| crystal | space group | case | method | remark | result | measured |
|---|---|---|---|---|---|---|
| PbIn2O4 | Ama2 | - | HSE06@PBE | - | computed smallest direct gap 3.649 eV | - |
| Mn5Ni8Sn3 | R-3m | - | DFT (PBE) | - | largest spin moment on one atom 3.600 μB | - |
| Ba3Cr2MnO9 | C2 | - | r2SCAN meta-GGA | - | largest spin moment on one atom 2.840 μB | - |
| Mg3ZnO4 | P4/mmm | - | TPSS | doubtful: it includes the strain energy of another functional's geometry | energy relative to the R-3m structure -1.61 meV/atom | - |
| VTe2 | - | sheet, on the lattice of MoTe2 | RPBE | - | ionization potential 4.91 eV | - |
| ZrSiGe2 | P-4m2 | - | DFT (PBEsol) | - | energy of formation 0.31 eV per atom | - |
| rhombohedral AgBiSe2 | R-3m | - | DFT (PBEsol) | - | lattice constant a 4.132 Å; lattice constant c 19.28 Å; density 8.298 g/cm³; mean distance to the nearest neighbour 2.842 Å | a = 4.165, c = 19.793 Å (diffraction); AgBiSe2 (P-3m1): density 7.95 g/cm³ (300 K, X-ray density) |
| Fe2Si | P63/mmc | - | BLYP | - | computed band gap 0.00 eV | - |
| Zn2SeTe | P3m1 | - | SCAN | - | volume 25.2 Å³ per atom | - |
| Pb3ICl5 | - | two-dimensional (2D) nanosheet | RPBE | - | computed band gap 3.07 eV | - |
| PdCo2RuGe2 | P-6m2 | - | PET-OMat-S (machine-learned potential) | - | volume 13.4 Å³ per atom | - |
| FePtPd6 | Cmcm | - | DFT (PBEsol) | - | net moment 0.64 μB per atom | - |
| Ta2TiVO8 | Imm2 | - | DFT (PBE) | - | energy of formation -2.76 eV per atom | - |
| WS3 (tungsten trisulphide) | P4/mbm | - | PBE+D3(BJ) | - | volume 34.1 Å³ per atom | - |
| β-tungsten diphosphide | - | -1.2% equibiaxial strain in (001) | PET-MAD-S 1.6 (machine-learned potential) | - | volume 14.6 Å³ per atom | unstrained WP2 (Cmc21): volume 14.64 Å³/atom (diffraction) |
| Mg2Sc2AlGaO8 | Pm | +1.6% uniaxial strain along [100] | DFT-LDA | - | lattice constant a 5.704 Å; lattice constant b 3.222 Å; lattice constant c 8.416 Å; density 4.006 g/cm³; mean distance to the nearest neighbour 1.927 Å; shortest distance from Ga to its first shell of neighbours 1.889 Å | - |
| HfNbC2 | R-3m | on the lattice of TaNbC2 | DFT (PBEsol) | - | density of states within about 0.2 eV of the Fermi level 0.267 states/eV per atom | - |
| TaMo | R-3m | +3% equibiaxial strain in (0001) | r2SCAN meta-GGA | doubtful | energy relative to the unstrained cell 29.00 meV/atom | - |
| Sc4GeAlC2 | P-6m2 | +3% strain along the [0001] axis, no transverse cell relaxation | r2SCAN meta-GGA | - | density of states within about 0.2 eV of the Fermi level 0.335 states/eV per atom | - |
| Cu (copper) | - | at p = 9 GPa | rSCAN | - | density of states within about 0.2 eV of the Fermi level 0.271 states/eV per atom; mean Fermi velocity 11.79 10⁵ m/s | - |
| GeO | - | sheet, on the lattice of NiO | DFT (PBE) | - | lowest optical phonon at the zone centre (negative if imaginary) -40.24 cm⁻¹ | - |
| layered perovskite Sr2MoO4 | I4/mmm | -0.8% biaxial strain in the (100) plane | DFT (PBEsol) | - | lattice constant c 12.70 Å; density 5.854 g/cm³; mean distance to the nearest neighbour 2.102 Å; shortest distance from O to its first shell of neighbours 1.922 Å; longest distance from O to its first shell of neighbours 2.086 Å; strain normal to the (100) plane 0.442 % | unstrained Sr2MoO4 (K2MgF4 type, I4/mmm): a = 3.92, c = 12.84 Å |
| GaAlS3 | Cm | - | PBE+D3(BJ) | doubtful: it includes the strain energy of another functional's geometry | energy of formation -0.93 eV per atom | - |
| pyrite-type palladium diselenide | - | - | rVV10 | - | volume 21.2 Å³ per atom | PdSe2 (Pbca): volume 21.20 Å³/atom (diffraction) |